HgZn$_5$Te$_6$ (P3m1, no. 156) by PET-MAD-S 1.6+D3(BJ) (machine-learned potential) => lowest Γ-point phonon frequency excluding acoustic modes (imaginary reported as negative) 20.01 cm⁻¹, mean phonon thermal conductivity κ$_{ph}$ at a temperature of 300 K 3.342 W/mK, 300 K lattice thermal conductivity (LTC) transverse to the c axis 4.111 W/mK, κ$_L$,c(300 K) 1.804 W/mK, mean κ$_{lat}$ of the monoisotopic crystal at T = 300 K 3.442 W/mK
BaScZn (P4/mmm, no. 123) by HSE06 (remark: doubtful: it includes the strain energy of another functional's geometry) => formation enthalpy 0.06 eV/atom
PtCu2 (I4/mmm) by GGA-PBEsol => in-plane ρλ product 7.294 10⁻¹⁶ Ω m², ρλ along the c-axis 10.26 10⁻¹⁶ Ω m²
ZrNi$_2$Zn$_3$ (P6/mmm, no. 191) by HSE06 => DOS near E$_F$ (about ±0.2 eV) 0.476 states/eV per atom
CuGeAsS (R3m) by HSE06 (remark: doubtful) => calculated direct band gap 0.330 eV
Ca3MgO (Pm-3m) by r²SCAN => formation enthalpy -1.25 eV/atom
Ag$_2$Al$_2$SeS$_3$ (C2, no. 5) by PET-OMAD-S (machine-learned potential) => bulk modulus K 67 GPa
V$_2$Ir$_3$ (I4/mmm, no. 139) by PET-OMat-S (machine-learned potential) => formation enthalpy -0.27 eV/atom
Cs$_5$AuCl$_4$ (I4/mmm, no. 139), at the lattice parameters of Cs$_5$AuBr$_4$ by GGA-PBEsol => lowest Γ-point phonon frequency excluding acoustic modes (imaginary reported as negative) 16.69 cm⁻¹, average high-frequency dielectric constant 2.624, n$_∞$ (orientational average) 1.620, birefringence (n$_e$ − n$_o$) -0.031
Tl$_2$PdF$_3$Br (Amm2, no. 38) by r2SCAN+SOC => V/N 22.0 Å³ per atom
BaMgZn$_2$ (Amm2, no. 38) by HSE06 => formation enthalpy -0.09 eV/atom
Rb4HCl2Br (P2/m), -1% uniaxial strain along [100] by r²SCAN => E$_{strain}$ 0.169 meV atom⁻¹, uniaxial normal stress (compression negative) -0.149 GPa
CsCuAlF6 (C2) by PBEsol+D3 => net magnetic moment μ 0.11 Bohr magnetons per atom
Cs$_2$PoI$_6$ (I4/m, no. 87) by r²SCAN => lowest Γ-point phonon frequency excluding acoustic modes (imaginary reported as negative) 11.71 cm⁻¹, average high-frequency dielectric constant 4.472, n$_∞$ (orientational average) 2.115, birefringence (n$_e$ − n$_o$) -0.007
NaAl$_2$BiO$_6$ (R3, no. 146), at the lattice parameters of NaTi$_2$BiO$_6$ by r²SCAN => mean nearest-neighbor separation 1.990 Å, mean first-shell distance ⟨R⟩ for the Al site 2.016 Å
In2Ga3Al2Sb7 (R3m) by GGA-PBEsol => C$_{44}$ 23.15 GPa, Poisson's ratio (Voigt–Reuss–Hill average) 0.275, H$_V$ (empirical estimate) 3.903 GPa, polycrystalline longitudinal sound velocity 3.987 km/s, v$_t$ (polycrystal) 2.221 km/s, Debye temperature from elastic constants 235.8 K
CaScCu$_2$Pb$_2$ (P-3m1, no. 164), biaxial ε$_∥$ = +1.5%, (0001) plane by r²SCAN => V/N 22.3 Å³ per atom
YTiCu (P4/nmm), on the lattice of YScCu by r²SCAN => net magnetic moment μ 0.13 Bohr magnetons per atom
AuSbAs (P3m1, no. 156) by GGA-PBEsol => V/N 21.5 Å³ per atom
NaLiSe (P4/nmm, no. 129) by HSE06 => calculated bandgap energy 3.46 eV
LuSi$_2$TaO$_8$ (I-4, no. 82) by HSE06 => calculated bandgap energy 5.07 eV
ordered Ba$_{0.5}$Ca$_{0.5}$Si$_2$ (P-3m1, no. 164) by PET-OMat-S (machine-learned potential) => V/N 23.5 Å³ per atom
Ni4Ag (R-3m), on the lattice of Pd4Ag by PBEsol+SOC => net magnetic moment μ 0.53 Bohr magnetons per atom
HfVBr$_6$ (P-31m, no. 162) by HISS => net magnetic moment μ 0.00 Bohr magnetons per atom
Ta$_2$HfMoP$_4$ (P3m1, no. 156) by r2SCAN+SOC => formation enthalpy -0.98 eV/atom
Hf$_2$Zr$_3$MoN$_6$ (P-62m, no. 189) by TM => formation enthalpy -1.60 eV/atom
NbVFe (Imma, no. 74), at the lattice parameters of NbMnFe by GGA-PBEsol (remark: without LO-TO splitting) => highest optical phonon frequency at Γ 428 cm⁻¹
Mg2GeO4 (Imma) by rigid-ion Morse (force field) (remark: without LO-TO splitting) => highest optical phonon frequency at Γ 842 cm⁻¹ [measured: Mg2GeO4 (Fd-3m): highest zone-centre phonon 777 cm⁻¹ (powder, Raman)]
SrSnP (P4/nmm, no. 129) by vdW-DF-cx (remark: doubtful: it includes the strain energy of another functional's geometry) => formation enthalpy -0.86 eV/atom
RuB2-type osmium diboride by r²SCAN => lattice parameter a 2.874 Å, unit-cell edge length b 4.684 Å, unit-cell parameter c 4.077 Å, calculated density 12.82 g cm⁻³, mean nearest-neighbor separation 1.934 Å, minimum distance from Os to its nearest neighbors 2.167 Å [measured: a = 4.685, b = 2.873, c = 4.077 Å (orthorhombic, powder XRD, on the paper's own axes), density 12.83 g/cm³ (orthorhombic, theoretical density from lattice)]
Pt5Zn (Cmmm) by GGA-PBEsol => lowest Γ-point phonon frequency excluding acoustic modes (imaginary reported as negative) 95.16 cm⁻¹
SrTa$_2$SO$_5$ (Cm, no. 8) by HSE06 (remark: doubtful) => electron band mass 1.78 m_0